First-principles data

Ti3Ca2BaO9 (space group No. 65)
functional: revPBE
atomic volume: 12.4 A^3/atom

Pt2Si3 (space group No. 194), +0.8% biaxial strain in the (0001) plane
functional: PET-MAD-S 1.6 (machine-learned potential)
atomic volume: 16.1 A^3/atom

Al4Cu2NiIr (space group No. 47)
functional: PET-OMat-S (machine-learned potential)
atomic volume: 13.1 A^3/atom

GeSi4C5 (space group No. 160)
functional: DFT-PBE
atomic volume: 10.9 A^3/atom

titanic chloride (TiCl4) (space group No. 13), -2.4% biaxial strain in the (001) plane
functional: PET-MAD-S 1.6+D3(BJ) (machine-learned potential)
atomic volume: 24.0 A^3/atom
experimental value: unstrained TiCl4 (P21/c): volume = 29.62 Å³/atom (150 K, diffraction)

SnGe3Se4 (space group No. 8)
functional: DFT-PBEsol
atomic volume: 23.0 A^3/atom

MnCsAsO4 (space group No. 62)
functional: PBE+U
atomic volume: 21.1 A^3/atom

zinc germanium dinitride (ZnGeN2) (space group No. 160)
functional: DFT-PBEsol
atomic volume: 11.5 A^3/atom
experimental value: ZnGeN2 (Pna21): volume = 11.40 Å³/atom (diffraction)

Al2Ga3InN6 (space group No. 8), +0.5% biaxial strain in the (001) plane
functional: PET-MAD-S 1.6 (machine-learned potential)
atomic volume: 11.8 A^3/atom

Ge2SiN4 (space group Pm), -1% uniaxial strain along [010]
functional: DFT (LDA)
atomic volume: 11.4 A^3/atom

TaHfC2 (space group No. 10), +2.4% uniaxial strain along [100]
functional: SevenNet-0 (machine-learned potential)
atomic volume: 11.9 A^3/atom

Ni4GeSn (space group No. 187)
functional: DFT-r2SCAN
atomic volume: 12.6 A^3/atom

zinc blende ZnTe, -0.5% biaxial strain in the (001) plane
functional: DFT-PBE
atomic volume: 29.3 A^3/atom
experimental value: unstrained ZnTe (F-43m): volume = 28.22 Å³/atom (diffraction)

CaB2SnO6 (space group R-3)
functional: DFT-PBE
atomic volume: 11.4 A^3/atom
experimental value: volume = 10.96 Å³/atom (diffraction)

WSnO5 (space group No. 107), at 1.5 GPa
functional: DFT (LDA)
atomic volume: 18.3 A^3/atom

ZrHfGe2O8 (space group No. 82), -1.5% uniaxial strain along [110]
functional: DFT-PBE
atomic volume: 10.6 A^3/atom